{"compound": "trigonal NbSeS", "space_group": "P3m1, trigonal", "system": "superlattice, 3/3 stacking", "method": "r²SCAN+D3(BJ)", "mass per unit volume [g cm⁻³]": 5.500, "average nearest-neighbour interatomic distance [Å]": 2.528, "unit-cell parameter a [Å]": 3.421, "c-axis length [Å]": 18.23, "mean nearest-neighbour (NN) distance of selenium for a coordination number of 3 [Å]": 2.591, "mean nearest-neighbour (NN) distance of sulfur for a coordination number of 3 [Å]": 2.479}
{"compound": "rhombohedral Ti₂ZnN (titanium zinc nitride)", "space_group": "R3̄m, rhombohedral", "method": "PET-OMAD-S (machine-learned potential)", "volume per atom [Å³ per atom]": 12.6}
{"compound": "monoclinic MgZn₃Hg₂TeSSe₄", "space_group": "Cm, monoclinic", "system": "superlattice, 2/2 stacking", "method": "HSE06", "mean nearest-neighbour (NN) distance of sulfur for a coordination number of 4 [Å]": 2.488, "mean nearest-neighbour (NN) distance of tellurium for a coordination number of 4 [Å]": 2.700}
{"compound": "TaNbCSe2", "system": "sheet, two layers, parallel, Se over Nb", "method": "LDA", "remark": "doubtful", "density of states N(E) averaged over approximately E_F ± 0.2 eV [states/eV per atom]": 0.232}
{"compound": "D022 TiAl3", "space_group": "I4/mmm", "method": "SCAN", "remark": "doubtful: it includes the strain energy of another functional's geometry", "ΔE_f [eV/atom]": -0.42, "measured": "formation enthalpy = -147.7 kJ/mol (298 K, direct reaction calorimetry)"}
{"compound": "tetragonal Pt₄NiCu₃ intermetallic", "space_group": "P4/mmm, tetragonal", "method": "LDA", "calculated E_g [eV]": 0.00}
{"compound": "Ta3Ti3Ge2", "space_group": "R-3", "system": "2 + 2 superlattice", "method": "PBEsol", "volume per atom [Å³ per atom]": 16.1}
{"compound": "tetragonal TiFe₂Ga intermetallic", "space_group": "P4/mmm, tetragonal", "method": "PET-OMat-S (machine-learned potential)", "bulk modulus B [GPa]": 148}
{"compound": "matlockite-type BaFI", "space_group": "P4/nmm", "method": "PET-MAD-S 1.6 (machine-learned potential)", "volume per atom [Å³ per atom]": 29.2, "measured": "volume = 28.74 Å³/atom (diffraction)"}
{"compound": "Mn₂SSe₂", "system": "two-dimensional crystal", "method": "r²SCAN+rVV10+SOC", "magnetic moment [μB/atom]": 1.60}
{"compound": "hexagonal Nb₂PN", "space_group": "P6₃/mmc, hexagonal", "method": "PBEsol", "ΔE_f [eV/atom]": -1.06}
{"compound": "NiO₂ (nickel oxide)", "system": "two-dimensional crystal", "method": "HSE06+D3", "calculated E_g [eV]": 3.13}
{"compound": "trigonal InGaNAs", "space_group": "P3m1, trigonal", "method": "PBEsol", "density of states N(E) averaged over approximately E_F ± 0.4 eV [states/eV per atom]": 0.101}
{"compound": "orthorhombic ordered YCd₀.₅Zn₀.₅", "space_group": "Pmma, orthorhombic", "method": "r²SCAN", "density of states N(E) averaged over approximately E_F ± 0.4 eV [states/eV per atom]": 0.775}
{"compound": "tetragonal YZn₂AlGa intermetallic", "space_group": "P4/nmm, tetragonal", "system": "superlattice, 1/1 stacking", "method": "PET-MAD-S 1.6 (machine-learned potential)", "ΔE_f [eV/atom]": -0.51}
{"compound": "monoclinic SnSi₄C", "space_group": "Cm, monoclinic", "method": "r²SCAN", "volume per atom [Å³ per atom]": 18.2}
{"compound": "monoclinic ordered SnSe₀.₅S₀.₅", "space_group": "Pm, monoclinic", "system": "superlattice, 1/1 stacking", "method": "r²SCAN+rVV10", "hole conductivity effective mass (directional harmonic mean) [m_0]": 0.152}
{"compound": "hexagonal KAlO₂ (potassium aluminum oxide)", "space_group": "P6₃/mmc, hexagonal", "method": "r²SCAN", "ΔE_f [eV/atom]": -2.65, "measured": "KAlO2 (Pbca): formation enthalpy = -1141 kJ/mol (298 K)"}
{"compound": "cubic TaMo₃ intermetallic", "space_group": "Fm3̄m, cubic", "method": "PBEsol", "ΔE_f [eV/atom]": -0.12}
{"compound": "cubic Y₃ZnN (yttrium zinc nitride)", "space_group": "Pm3̄m, cubic", "method": "LDA", "density of states N(E) averaged over approximately E_F ± 0.4 eV [states/eV per atom]": 0.829}
{"compound": "Bi2VSbO8", "space_group": "P2/c", "system": "2 + 2 superlattice", "method": "PBEsol", "CBM effective mass [m_0]": 1.42}
{"compound": "hexagonal ScInTe₂ (scandium indium telluride)", "space_group": "P6̄m2, hexagonal", "system": "superlattice, 4/4 stacking", "method": "PET-OMat-S (machine-learned potential)", "volume per atom [Å³ per atom]": 30.4}
{"compound": "tetragonal Co₃Ga intermetallic", "space_group": "I4/mmm, tetragonal", "method": "PBEsol", "density of states N(E) averaged over approximately E_F ± 0.4 eV [states/eV per atom]": 1.321, "spin polarisation in the vicinity of the Fermi level [%]": -62.23, "highest spin magnetic moment among all atomic sites [Bohr magnetons]": 1.542}
{"compound": "AlB2-type ZrB₂", "method": "HSE06", "bulk modulus B [GPa]": 252, "measured": "bulk modulus = 240.1 GPa (single crystal, 300 K, rectangular parallelepiped resonance)"}
{"compound": "monoclinic Sr₂CaMgPb₂ intermetallic", "space_group": "P2₁/c, monoclinic", "system": "superlattice, 2/2 stacking", "method": "r²SCAN", "mass per unit volume [g cm⁻³]": 5.465, "average nearest-neighbour interatomic distance [Å]": 3.189, "unit-cell parameter a [Å]": 10.18, "b [Å]": 9.340, "c-axis length [Å]": 8.364, "β angle of the conventional unit cell [deg]": 90.28}
{"compound": "monoclinic LaAlTe₂ (lanthanum aluminum telluride)", "space_group": "Pm, monoclinic", "method": "PBEsol", "CBM effective mass [m_0]": 0.36}
{"compound": "tetragonal ordered MnCo₂Si₀.₅Ge₀.₅", "space_group": "P4/mmm, tetragonal", "system": "superlattice, 1/1 stacking", "method": "PBEsol+SOC", "magnetic moment [μB/atom]": 1.25}
{"compound": "A15 V₃Pd", "method": "HSE06", "ΔE_f [eV/atom]": -0.17}
{"compound": "tetragonal La₂Lu₂Ge₂O", "space_group": "I4/mmm, tetragonal", "method": "HSE06", "density of states N(E) averaged over approximately E_F ± 0.4 eV [states/eV per atom]": 0.598}
{"compound": "orthorhombic YLuCr₂O₈ (yttrium lutetium chromium oxide)", "space_group": "Pmma, orthorhombic", "system": "superlattice, 2/2 stacking", "method": "r²SCAN", "magnetic moment [μB/atom]": 0.17}
{"compound": "orthorhombic V₂RuPt intermetallic", "space_group": "Pmmm, orthorhombic", "system": "superlattice, 1/1 stacking", "method": "LDA", "volume per atom [Å³ per atom]": 13.2}
{"compound": "orthorhombic ordered Hf₂CrZn₀.₅Cd₀.₅", "space_group": "Pmmm, orthorhombic", "system": "superlattice, 2/2 stacking", "method": "MACE-MPA-0 (machine-learned potential)", "ΔE_f [eV/atom]": -0.02}